DFT-LDA run on As1 Br2 F1 Sr3 (space group P4/mmm) finished: calculated band gap = 1.37 eV
AM05 run on Cu2 Hg1 Te2 (space group Pmmn) finished: calculated band gap = 0.00 eV
HSE06 hybrid DFT run on Cu1 Rh2 V1 (space group Fm-3m) finished: calculated band gap = 0.00 eV
HSE12s+SOC run on ordered Ta0.5Nb1.5Se (space group P4mm), +3% biaxial strain parallel to (001) finished: calculated band gap = 0.00 eV
HSE12 run on MnNi3Ga2 (space group P-3m1) finished: calculated band gap = 0.00 eV
HSE06 hybrid DFT run on Ga4 Sr1 Y1 (space group F-43m) finished: calculated band gap = 0.00 eV
HSE06 hybrid DFT run on ordered Sn0.5Si0.5O2 (space group Cmmm), [001]–[010] shear strain: +1.5% finished: calculated band gap = 4.10 eV
r2SCAN meta-GGA run on Cs1 O4 Rb2 Re1 (space group I-4), +2.4% biaxial strain parallel to (001) finished: calculated band gap = 2.41 eV
HSE06 hybrid DFT run on MgCd2HgTe4 (space group Pm) finished: calculated band gap = 1.28 eV
DFT (PBEsol) run on Ti4ZnCoN2 (space group Amm2), -1.2% biaxial strain in the (010) plane finished: calculated band gap = 0.00 eV
HSEsol run on Fe2 Ge4 Ir1 Ru1 Sr2 (space group C222) finished: calculated band gap = 0.00 eV
rVV10 run on O8 W2 Zr1 (space group P-3m1) (remark: doubtful: it relaxed to a cell whose proportions differ from the given one's by over 8%) finished: calculated band gap = 3.45 eV [measured: O8 W2 Zr1 (P213): band gap 4.0 eV]